Calculated properties

r2SCAN+D3(BJ) predicts that monoclinic C7H4Br2O (P21/m, #11) ((010) plane strained biaxially by -1.5%) has an average electron effective mass of 6.13 mₑ.
BEEF-vdW predicts that ZrRuCo4 (F-43m) (+1% biaxial strain in the (001) plane) has a magnetic moment per atom of 1.08 μB/atom.
PBEsol predicts that trigonal Cu2F6U (P321, #150) has a formation energy of -2.21 eV/atom.
HSE12s gives orthorhombic PtSi4 (Ccce, #68) a calculated bandgap energy of 0.00 eV.
r2SCAN gives orthorhombic AlIn7Sb8 (Pmm2, #25) (remark: doubtful: the cell's symmetry or starting geometry may have kept it from a lower structure) a cell parameter a of 5.727 angstrom, a length of lattice vector b of 5.970 angstrom, a c of 12.88 angstrom, a mean nearest-neighbour distance of 2.992 angstrom, a shortest In–X distance (X in the first shell) of 2.993 angstrom and a longest In bond length in the first coordination shell of 3.790 angstrom.
r2SCAN+rVV10 gives trigonal HfSe4Sn (P-3m1, #164) ((0001) plane strained biaxially by +1%) a volume of 26.2 Å³ per atom.
r2SCAN gives Mg3BN3 (P4/mmm) a polycrystalline shear modulus in the Voigt-Reuss-Hill approximation of 59.29 GPa, an aggregate Young's modulus Y (VRH) of 153.8 GPa, a second-order elastic constant C11 of 299.9 GPa, a second-order elastic constant C12 of 17.80 GPa and a second-order elastic constant C13 of 53.31 GPa.
r2SCAN predicts that tetragonal CdNi3 (I4/mmm, #139) (ferromagnetic order) has a mean density of states in a window of roughly ±0.4 eV centred on E_F of 0.885 states/eV per atom, a near-E_F spin polarization of -55.87 % and a highest spin moment of any atom of 0.530 Bohr magnetons.
PBEsol predicts that tetragonal CsNaO4PTl (I-4, #82) (remark: doubtful) has a m_h* (harmonic average over directions) of 4.308 mₑ.
PBEsol predicts that cubic Ba4Bi3LiO12 (Im-3m, #229) (remark: doubtful: two programs disagree under PBEsol) has a calculated bandgap energy of 0.36 eV.
HSE06 predicts that cubic Br6Cs2KY (Fm-3m, #225) ((001) plane strained biaxially by +1.2%) has a calculated bandgap energy of 5.41 eV.
MACE-MPA-0 (machine-learned potential) predicts that tetragonal RhZr8 (I4/mmm, #139) has a formation energy of -0.13 eV/atom.
PBEsol+DMFT gives trigonal Ti2W7 (P-3m1, #164) a highest long-lived on-site d-electron moment in the paramagnetic (PM) phase of 0.122 Bohr magnetons, a maximum instantaneous local moment of a d shell of 1.588 Bohr magnetons and a quasiparticle mass enhancement 1/Z of 1.041.
DD-r2SCANH gives trigonal BaIO6Rh (P312, #149) a calculated min. direct gap of 4.489 eV.
PBEsol gives trigonal C6Si3Ti2V (P3m1, #156) a 589 nm reflectivity of 42.40 %, a real refractive index (589 nm) of 4.207, an extinction coefficient at 589 nm of 1.449, a real refractive index (193 nm) of 1.951 and an extinction coefficient at 193 nm of 1.680.
PBEsol predicts that Ni3Sn (P63/mmc) (at 8 GPa) has a calculated bandgap energy of 0.00 eV. As measured, Ni3Sn (P63/mmc) at ambient pressure has a band gap of 0 eV (metallic, no gap).
M06-SX predicts that Ba2UCrO6 (P4/mmm) (P4/mmm order with 33% unlike pairs) has a highest spin moment of any atom of 2.916 Bohr magnetons.
HSE06 gives Ba2FeTaO6 (P4/mmm) (P4/mmm order with 67% unlike pairs) (remark: not the ground state) a calculated bandgap energy of 2.07 eV.
r2SCAN predicts that tetragonal AgLaN (P4/nmm, #129) has a formation energy of -0.68 eV/atom.
HSE06 gives hexagonal silica (P6322, #182) (-1.6% uniaxial strain parallel to [0001]) a calculated min. direct gap of 7.326 eV, a strain energy per atom of 3.160 meV/atom and a σ (uniaxial, tension positive) of -3.668 GPa. As measured, unstrained SiO2 (P42/mnm) has an optical gap of 8.75 eV (single crystal, 290 K, optical absorption threshold).
rigid-ion Morse (force field) predicts that tetragonal Ba2Ca4O8Ti (I4/mmm, #139) has a second-order elastic constant C44 of 24.43 GPa, a Hill-averaged Poisson ratio of 0.285, a polycrystalline longitudinal sound velocity of 5.648 km s⁻¹, a S-wave velocity of the polycrystalline material of 3.099 km s⁻¹ and a Debye temperature from elastic wave velocities of 404.2 K.
BEEF-vdW predicts that tetragonal Ba4Hf3O12Ru (P4/mmm, #123) has a magnetic moment per atom of 0.11 μB/atom.
optB88-vdW+U gives C8H12Cl4N4O2V2 (P-1) (at 1 GPa) a highest spin moment of any atom of 1.016 Bohr magnetons.
OFR2 gives tetragonal NPtTi2V (P4/mmm, #123) a volume of 12.9 Å³ per atom.
r2SCAN gives tetragonal AlCo4Ti3 (P4/mmm, #123) a formation energy of -0.52 eV/atom.
GLLB-SC predicts that chalcopyrite-type CuN2P (under biaxial strain of +1.6% in the (100) plane, other dimensions fixed) has an average electron effective mass of 0.41 mₑ.
r2SCAN gives tetragonal Na4O5U (I4/m, #87) (+2.25% [001] uniaxial strain, lateral dimensions fixed) a static dielectric constant κ of 12.0.
SOGGA gives monoclinic PoS2Sn6Te3 (C2/m, #12) (+2.25% uniaxial strain parallel to [010]) a 589 nm reflectivity of 72.48 %, an extinction coefficient at 589 nm of 5.535, a real refractive index (193 nm) of 1.190 and an extinction coefficient at 193 nm of 2.064.
LDA gives orthorhombic Al4NiTi (F222, #22) (remark: doubtful: it includes the strain energy of another functional's geometry) a formation energy of -0.25 eV/atom.
MACE-MPA-0 (machine-learned potential) gives Ta2Co3Al (Cmmm) a lowest optical phonon frequency at Γ (imaginary shown as negative) of 51.94 cm^-1.
HSE06 gives ZnGeP2 (Fdd2) (remark: doubtful: two programs disagree under PBEsol) an extinction coefficient at 589 nm of 0.001.
PBE0@PBE predicts that elpasolite Cs2NaYBr6 (Fm-3m) has a calculated bandgap energy of 6.46 eV.